Calculated properties

GFN1-xTB (tight binding) run on ordered Sn0.25Si0.75 (P-4m2, no. 115) finished: Voigt–Reuss–Hill shear modulus = 32.37 GPa, Hill Young's modulus E_H = 85.59 GPa, elastic constant C11 = 128.0 GPa, elastic constant C12 = 44.39 GPa, elastic constant C13 = 65.31 GPa, elastic constant C33 = 116.3 GPa
PBE run on Co5PtZrGe6 (Cmm2, no. 35) (remark: doubtful: it includes the strain energy of another functional's geometry) finished: formation energy from the elements = -0.30 eV/atom
r2SCAN run on B2 CoGa (Pm-3m), -1.5% biaxial strain in the (001) plane finished: electronic density of states near the Fermi level (within about 0.2 eV) = 0.538 states/eV per atom, Fermi velocity averaged over the Fermi surface = 2.929 10⁵ m/s, E(ε) − E(0) = 3.582 meV per atom, half-trace of the in-plane stress tensor (compression negative) = -2.491 GPa
PBE run on Nb2MoN3 (P-3m1, no. 164) finished: electronic density of states near the Fermi level (within about 0.2 eV) = 0.546 states/eV per atom
MS2 run on hexagonal close-packed tantalum finished: cell volume per atom = 18.1 Å³/atom; vs measured: Ta (P-421m): volume = 18.41 Å³/atom (diffraction)
PBE0 run on ordered Si0.5Ge0.5 (R3m, no. 160), +0.5% biaxial strain in the (0001) plane finished: calculated smallest valence-to-conduction band gap at the same k-point = 1.671 eV
SevenNet-l3i5+D3(BJ) (machine-learned potential) run on CaHBr (P4/nmm), +1% biaxial strain in the (001) plane finished: E(ε) − E(0) = 0.899 meV per atom, half-trace of the in-plane stress tensor (compression negative) = 0.737 GPa
PET-MAD-S 1.6 (machine-learned potential) run on VWO4 (I-4m2, no. 119), at 5 GPa finished: cell volume per atom = 10.1 Å³/atom
revPBE+D3 run on BiInSe2Te, sheet, +0.5% biaxial strain in its plane (remark: doubtful) finished: IP = 5.71 eV
MACE-MPA-0 (machine-learned potential) run on lanthanum ferrite (Pm-3m, no. 221), at 3 GPa finished: enthalpy relative to the R-3c phase = 86.61 meV per atom
r2SCAN run on Pb3S2Te (P-3m1, no. 164) finished: cell volume per atom = 29.2 Å³/atom
PBE+D3 run on bct tin (I4/mmm, no. 139) finished: bulk modulus B_0 = 47 GPa; vs measured: bulk modulus = 56.65 GPa (body-centered tetragonal, high-pressure phase, extrapolated to zero pressure, diamond anvil XRD)
PET-OMat-S (machine-learned potential) run on BAlAsN (P3m1) finished: cell volume per atom = 12.7 Å³/atom
PET-OMat-S (machine-learned potential) run on SnSc2PbO6 (P4/mmm, no. 123) finished: cell volume per atom = 13.8 Å³/atom
BLYP+D3(BJ) run on sodium nitrite (Imm2, no. 44), -1.6% uniaxial strain along [001] finished: cell volume per atom = 12.7 Å³/atom; vs measured: unstrained NaNO2 (Imm2): volume = 13.00 Å³/atom (30 K, diffraction)
r2SCAN run on cubic perovskite lead metastannate finished: cell volume per atom = 13.6 Å³/atom; vs measured: PbSnO3 (Fd-3m): volume = 15.39 Å³/atom (diffraction)